Computed values

Within r2SCAN+D4, from the optical spectrum, 1T-TiSe2 (space group P-3m1) (wavelength: 700, thickness: 10) is found to have a plasma energy of the free electrons of 1.56 eV. In experiments on it, the plasma energy is 0.992 eV (single crystal, in the basal plane, 300 K, Drude-Lorentz fit to infrared reflectance).
trigonal Y3SnSe2 (space group #164) was studied in r2SCAN, from the optical spectrum, where its plasma energy of the free electrons equals 3.34 eV.
Within r2SCAN, from the optical spectrum, monoclinic MgTiTaN3 (space group #12) is found to have a plasma energy of the free electrons of 4.82 eV.
Mg13GeO12 (space group P63/mmc) was studied in r2SCAN, from the optical spectrum, where its plasma energy of the free electrons equals 3.27 eV.
Within r2SCAN, from the optical spectrum, monoclinic K12WO6 (space group #14) is found to have a plasma energy of the free electrons of 2.64 eV.
tetragonal Pr2ZnSb4 (space group #115) was studied in r2SCAN, from the optical spectrum, where its plasma energy of the free electrons equals 4.51 eV.
Within r2SCAN, from the optical spectrum, hexagonal NH4Ga3F9 (space group #186) is found to have a plasma energy of the free electrons of 2.37 eV.
Mg14Ti7O12N9 (space group P3m1) was studied in r2SCAN, from the optical spectrum, where its plasma energy of the free electrons equals 2.53 eV.
tetragonal Y5Sn2Te5 (space group #139) was studied in r2SCAN, from the optical spectrum, where its plasma energy of the free electrons equals 4.17 eV.
Within r2SCAN, from the optical spectrum, Ti4Ge2N7 (space group P-3m1) is found to have a plasma energy of the free electrons of 3.76 eV.
Within r2SCAN, from the optical spectrum, tetragonal Pt12Ga3Sb (space group #123) is found to have a plasma energy of the free electrons of 2.32 eV.
Within r2SCAN, from the optical spectrum, cubic Ca3Sc4O8 (space group #212) is found to have a plasma energy of the free electrons of 2.82 eV.
rhombohedral K4Ba3Bi7O21 (space group #166) was studied in r2SCAN+rVV10, from the optical spectrum, where its plasma energy of the free electrons equals 3.74 eV.
Within r2SCAN, from the optical spectrum, monoclinic Rb3Ag (space group #11) (wavelength: 633, thickness: 10) is found to have a plasma energy of the free electrons of 2.57 eV.
hexagonal CdB4N4 (space group #187) was studied in r2SCAN+rVV10, from the optical spectrum, where its plasma energy of the free electrons equals 3.23 eV.
Within r2SCAN, from the optical spectrum, cubic LiZr3N4 (space group #221) is found to have a plasma energy of the free electrons of 5.06 eV.